| Crystal | Space group | System | Theory | Result | experimental value |
|---|---|---|---|---|---|
| Heusler TiAlRu₂ | Fm3̄m | - | PET-MAD-S 1.6 (machine-learned potential) | Hill shear modulus 97.51 GPa; E_Hill 250.0 GPa; elastic modulus C11 329.1 GPa; elastic modulus C12 122.0 GPa; elastic modulus C44 93.65 GPa; polycrystalline Poisson's ratio ν (Hill average) 0.282 | - |
| wurtzite BeS | - | - | DFT (r2SCAN) | Hill shear modulus 68.07 GPa; E_Hill 165.5 GPa; elastic modulus C11 194.8 GPa; elastic modulus C12 56.08 GPa; elastic modulus C13 36.75 GPa | - |
| Al3Co | Imm2 | - | MACE-MPA-0 (machine-learned potential) | Hill shear modulus 33.08 GPa; E_Hill 90.37 GPa; polycrystalline Poisson's ratio ν (Hill average) 0.366; longitudinal wave speed c_L in a polycrystal 6.093 km s⁻¹; polycrystalline transverse sound velocity 2.801 km s⁻¹; θ_D from the mean sound velocity 392.0 K | - |
| InAlP2 | P3m1 | - | DFT-LDA | Hill shear modulus 38.46 GPa; E_Hill 98.96 GPa; elastic modulus C11 131.9 GPa; elastic modulus C12 54.43 GPa; elastic modulus C13 40.92 GPa | - |
| Zr3NiSi4 | Pm | - | PET-OMat-S (machine-learned potential) | Hill shear modulus 47.53 GPa; E_Hill 125.6 GPa; polycrystalline Poisson's ratio ν (Hill average) 0.321; longitudinal wave speed c_L in a polycrystal 5.700 km s⁻¹; polycrystalline transverse sound velocity 2.925 km s⁻¹; θ_D from the mean sound velocity 382.2 K | - |
| CeO₂ | P4₂/mnm | - | DFT (PBE) | Hill shear modulus 45.44 GPa; E_Hill 122.2 GPa; ΔE vs. fluorite phase 119.1 meV per atom | CeO2 (Fm-3m): Young's modulus = 200 GPa (ceramic, 297 K); CeO2 (cubic fluorite, Fm-3m): shear modulus = 82.7 GPa (ceramic, ultrasonic shear sound speed and XRD density) |
| Cr₂HfTiN₄ | P2/m | - | PET-OMat-S (machine-learned potential) | Hill shear modulus 149.4 GPa; E_Hill 373.7 GPa; polycrystalline Poisson's ratio ν (Hill average) 0.251; longitudinal wave speed c_L in a polycrystal 7.377 km s⁻¹; polycrystalline transverse sound velocity 4.254 km s⁻¹; θ_D from the mean sound velocity 659.0 K | - |
| SnGeSi₈ | R3m | - | GFN1-xTB (tight binding) | Hill shear modulus 37.52 GPa; E_Hill 97.01 GPa; elastic modulus C11 131.1 GPa; elastic modulus C12 52.24 GPa; elastic modulus C13 46.06 GPa; elastic modulus C33 152.5 GPa | - |
| In₃PAs₂ | Imm2 | - | GFN1-xTB (tight binding) | Hill shear modulus 17.28 GPa; E_Hill 47.12 GPa; polycrystalline Poisson's ratio ν (Hill average) 0.363; hardness (Vickers, empirical estimate) 2.609 GPa; longitudinal wave speed c_L in a polycrystal 3.905 km s⁻¹; polycrystalline transverse sound velocity 1.808 km s⁻¹ | - |
| PbZrO₃ | Pm3̄m | using the PbTiO₃ cell parameters | PET-MAD-S 1.6 (machine-learned potential) | Hill shear modulus 125.2 GPa; E_Hill 332.0 GPa; elastic modulus C11 631.3 GPa; elastic modulus C12 159.9 GPa; elastic modulus C44 79.67 GPa | unstrained PbZrO3 (cubic perovskite, Pm-3m): C11 = 180 GPa (single crystal, paraelectric phase, just above Tc, slightly clamped, Brillouin light scattering), C44 = 62.6 GPa (single crystal, paraelectric phase, close to the antiferroelectric transition temperature, Brillouin light scattering) |
| Zr₂S₃Se | P3m1 | - | SevenNet-l3i5+D3(BJ) (machine-learned potential) | Hill shear modulus 21.35 GPa; E_Hill 54.24 GPa; elastic modulus C11 109.7 GPa; elastic modulus C12 34.14 GPa; elastic modulus C13 14.92 GPa; elastic modulus C33 45.92 GPa | - |
| Sc₃GaN₄ | P4/mmm | - | PBE+D3(BJ)-ATM | Hill shear modulus 149.2 GPa; E_Hill 360.5 GPa; elastic modulus C11 418.1 GPa; elastic modulus C12 72.37 GPa; elastic modulus C13 124.2 GPa | - |
| RbAlO₂ | Fd3̄m | - | WC | Hill shear modulus 40.68 GPa; E_Hill 106.8 GPa; elastic modulus C11 116.9 GPa; elastic modulus C12 83.95 GPa; elastic modulus C44 73.26 GPa | - |
| monoclinic HfO₂ | - | - | DFT (r2SCAN) | Hill shear modulus 103.5 GPa; E_Hill 266.0 GPa | shear modulus = 109.2 GPa (powder, sonic resonance at room temperature), Young's modulus = 240 GPa (monoclinic, 298 K) |
| In₂GaN₃ | I4̄m2 | - | PET-OMat-S+D3(BJ) (machine-learned potential) | Hill shear modulus 64.42 GPa; E_Hill 167.5 GPa; elastic modulus C11 246.9 GPa; elastic modulus C12 54.56 GPa; elastic modulus C13 115.4 GPa; elastic modulus C33 192.2 GPa | - |
| RbSn₂As₃O₁₂ | R3̄ | - | MACE-MPA-0 (machine-learned potential) | Hill shear modulus 35.80 GPa; E_Hill 85.84 GPa; elastic modulus C11 77.14 GPa; elastic modulus C12 15.42 GPa; elastic modulus C13 35.78 GPa; elastic modulus C33 121.0 GPa | - |
| HfTiN₂ | Pmmn | - | MACE-MPA-0 (machine-learned potential) | Hill shear modulus 163.4 GPa; E_Hill 409.0 GPa; polycrystalline Poisson's ratio ν (Hill average) 0.251; longitudinal wave speed c_L in a polycrystal 7.027 km s⁻¹; polycrystalline transverse sound velocity 4.050 km s⁻¹; θ_D from the mean sound velocity 609.5 K | - |
| Ni₄GeSi₃ | R3 | - | PET-OMat-S (machine-learned potential) | Hill shear modulus 34.79 GPa; E_Hill 97.44 GPa; elastic modulus C11 231.2 GPa; elastic modulus C12 130.7 GPa; elastic modulus C13 135.8 GPa; elastic modulus C33 202.0 GPa | - |
| HfNiSi₂ | Pmma | - | PET-OMat-S (machine-learned potential) | Hill shear modulus 66.21 GPa; E_Hill 170.7 GPa; polycrystalline Poisson's ratio ν (Hill average) 0.289; longitudinal wave speed c_L in a polycrystal 5.241 km s⁻¹; polycrystalline transverse sound velocity 2.856 km s⁻¹; θ_D from the mean sound velocity 384.6 K | - |
| ZnCo2Te4 | Fd-3m | - | PET-OMat-S (machine-learned potential) | Hill shear modulus 27.85 GPa; E_Hill 72.66 GPa; elastic modulus C11 91.67 GPa; elastic modulus C12 46.98 GPa; elastic modulus C44 32.27 GPa; polycrystalline Poisson's ratio ν (Hill average) 0.304 | - |
| cubic Mg₂Si | - | - | DFT (PBEsol) | Hill shear modulus 46.23 GPa; E_Hill 108.9 GPa; elastic modulus C11 118.9 GPa; elastic modulus C12 24.88 GPa; elastic modulus C44 45.74 GPa; polycrystalline Poisson's ratio ν (Hill average) 0.177 | shear modulus = 47.6 GPa (single crystal, isotropic average of measured single-crystal elastic constants), Young's modulus = 120 GPa (antifluorite), C11 = 121 GPa (single crystal, 298 K, adiabatic), C12 = 22 GPa (single crystal, 298 K, adiabatic), C44 = 46.4 GPa (sound velocities), Poisson's ratio = 0.18 |
| Cd₄HgS₅ | I4̄ | - | Stillinger-Weber (force field) | Hill shear modulus 37.69 GPa; E_Hill 94.14 GPa; elastic modulus C11 108.0 GPa; elastic modulus C12 37.64 GPa; elastic modulus C13 41.73 GPa; elastic modulus C33 104.0 GPa | - |
| KVTe₂ | R3m | - | SevenNet-0 (machine-learned potential) | Hill shear modulus 13.86 GPa; E_Hill 36.64 GPa; elastic modulus C11 57.10 GPa; elastic modulus C12 26.41 GPa; elastic modulus C13 23.54 GPa; elastic modulus C33 49.04 GPa | - |
| CdMg4S5 | R3m | - | PET-OMAD-S (machine-learned potential) | Hill shear modulus 16.82 GPa; E_Hill 45.90 GPa; elastic modulus C11 80.41 GPa; elastic modulus C12 48.69 GPa; elastic modulus C13 41.18 GPa; elastic modulus C33 86.09 GPa | - |